Crystal  Symmetry  Case  Method  Remark  Result  experiment
LaTaO₄  P2/c  +0.5% uniaxial strain along [001]  GGA-PBEsol  -  lowest ω_opt(Γ) (< 0 if imaginary) 102.7 cm⁻¹  -
Mg2SnSiN4  I-4  -  GGA-PBEsol  -  ΔH_f -0.8 eV per atom  -
M'-YTaO4  P2/c  -2.25% biaxial strain in the (001) plane  GGA-PBEsol  -  theoretical E_g^dir 4.372 eV  unstrained YTaO4 (C2/c): band gap = 5.0 eV (transmittance)
Hg₂ZnSTe₂  P3m1  -  r²SCAN+D3(BJ)  -  V/N 29 Å³ per atom  -
ScGaGe  P6₃/mmc  -  r²SCAN  -  ΔH_f -0.4 eV per atom  -
MgZrBi2  R-3m  +1% uniaxial strain along [0001]  MACE-MPA-0 (machine-learned potential)  -  V/N 28 Å³ per atom  -
ordered Ge₀.₅Si₀.₅O₂  P6₃  at 6 GPa  GGA-PBE  -  V/N 15 Å³ per atom  -
ordered W₀.₅Mo₀.₅O₃  P4/mmm  -  vdW-DF2  -  average DOS within approximately ±0.2 eV of the Fermi level 0.129 states/eV per atom  -
D022 TaNi₃  -  at 6 GPa  GGA-PBEsol  -  average DOS within approximately ±0.2 eV of the Fermi level 0.366 states/eV per atom; ⟨v_F⟩ 4.464 10⁵ m/s  -
ordered Mg₀.₃₇₅Cd₀.₃₇₅Zn₀.₂₅S  C2/m  at 3 GPa  PET-OMat-S (machine-learned potential)  -  V/N 18 Å³ per atom  -
Ti₄MoAl₃  Cm  -  GGA-PBEsol  doubtful: the average over energy may be far from the value at the Fermi level itself, and can even change the other way  average DOS within approximately ±0.2 eV of the Fermi level 0.783 states/eV per atom  -
Zr2Fe3Ge  P63/mmc  -3.6% biaxial strain in the (0001) plane  LDA  -  V/N 13 Å³ per atom  -